First-principles data

When AlSb (F-43m) is measured, the smallest direct gap is 2.3 eV.
Q: What does GW (G0W0@PBEsol) give for AlSb?
A: The calculated Eg^dir is 2.184 eV.

Q: What does HSE06@PBE give for tetragonal PbSnO₂ (P4mm) (-2% uniaxial strain along [001])?
A: The calculated Eg^dir is 2.286 eV.

Q: What does r²SCAN+rVV10 give for orthorhombic GeH₂ (P2₁2₁2₁)?
A: The calculated Eg^dir is 1.601 eV.

Measurements on LiNbO3 (R3c) find a smallest direct gap of 3.8 eV (single crystal, optical absorption).
Task: estimate the GGA-PBEsol result for ferroelectric LiNbO3 (R3c) (started as Cc).
Answer: calculated Eg^dir 3.484 eV

Experimentally, SnO2 (P42/mnm) has a band gap of 3.8 eV (rutile, powder, UV-vis-NIR diffuse reflectance).
Q: What does PBE0@PBE give for rutile SnO2 (P42/mnm)?
A: The calculated Eg^dir is 3.059 eV.

In experiments on unstrained TiO2 (anatase, I41/amd), the smallest direct gap is 3.5 eV.
Task: estimate the r²SCAN0 result for tetragonal TiO₂ (P4₂/nmc) (on the lattice of HfO2).
Answer: calculated Eg^dir 4.677 eV

Task: estimate the PBE+D3 result for monoclinic ordered Al₀.₂₅Ga₀.₇₅Te₀.₃₇₅Se₀.₃₇₅S₀.₂₅ (Pm) (at 4.5 GPa).
Answer: calculated Eg^dir 0.694 eV

Task: estimate the HSE result for Mg3ZnS2Se2 (P3m1).
Answer: calculated Eg^dir 3.197 eV